r2SCAN meta-GGA run on Mo, biaxially strained by -0.8% in the (001) plane finished: atomic volume = 15.5 Å³ per atom; vs experiment: unstrained Mo (Im-3m): volume 15.57 Å³/atom (diffraction)
DFT-LDA run on Zn3BeSe4 in P-43m, no. 215 finished: shear sound speed (polycrystalline) = 2.542 km/s, elastic Debye temperature θD = 309.7 K
optB88-vdW run on antifluorite Li2Te finished: lowest Γ-point phonon frequency excluding acoustic modes (imaginary reported as negative) = 259.7 1/cm
DFT (PBEsol) run on TiN, +2.4% uniaxial strain parallel to [001] finished: phonon resistivity ρph perpendicular to c at T = 300 K = 14.36 uOhm cm, c-axis ρe-ph at 300 K = 20.78 uOhm cm, electron-phonon mass enhancement parameter λ = 0.738, electron MFP at 300 K = 3.908 nm; vs experiment: unstrained TiN (Fm-3m): resistivity 21.7 μΩ cm (bulk); unstrained TiN (face-centred cubic, Fm-3m): resistivity 25 μΩ cm (298 K)